Calculated properties

Within SCAN, barium titanium tin oxide (Ba2TiSnO6) (P4/mmm) (biaxially strained by +2.4% in the (001) plane) is found to have an atomic volume of 13.8 Å³ per atom.
Within PET-MAD-S 1.6 (machine-learned potential), Al4PAsSb2 (P3m1) (using the Ga4PAsSb2 cell parameters) (remark: without LO-TO splitting) is found to have a highest optical phonon frequency at Γ of 424 cm⁻¹.
Within SevenNet-0 (machine-learned potential), Sn2CGe (R3m) (remark: doubtful: it relaxed to a cell whose proportions differ from the given one's by over 8%) is found to have a G_VRH of 17.26 GPa, a Young's modulus (Voigt–Reuss–Hill average) of 47.75 GPa, an elastic stiffness c11 of 89.06 GPa, an elastic stiffness c12 of 47.23 GPa, an elastic stiffness c13 of 62.43 GPa and an elastic stiffness c33 of 97.39 GPa.
In experiments on InAs0.50Sb0.50 (alloy, zinc blende, F-43m), the band gap is 0.11 eV (film, 5 K, magneto-infrared transmission). In2SbAs (P-4m2) was studied in PBE0, where its calculated E_g (direct) equals 0.745 eV.
Within PBE, magnesium zinc oxide (MgZnO2) (P3m1) (biaxially strained by -2% in the (0001) plane) is found to have a length of lattice vector a of 3.234 Å, a unit-cell edge length c of 5.308 Å, a ρ of 4.203 g/cc, a mean NN distance of 1.980 Å, a shortest center-to-vertex distance in the Mg coordination polyhedron of 1.966 Å and a d_max from Mg to its first coordination shell of 1.992 Å.
Within PBE, tungsten aluminum nitride (W2AlN) (P63/mmc) is found to have an electronic DOS g(E_F) of 0.483 states/eV per atom.
Within PBEsol, Bi2TiAlO6 (Amm2) is found to have an atomic volume of 11.8 Å³ per atom.
Sc2Ge2Te5 (P-3m1) ((0001) plane strained biaxially by +1.6%, remaining dimensions unchanged) was studied in rev-vdW-DF2, where its mean NN distance equals 2.937 Å, its shortest center-to-vertex distance in the Sc coordination polyhedron equals 2.858 Å and its d_max from Sc to its first coordination shell equals 3.091 Å.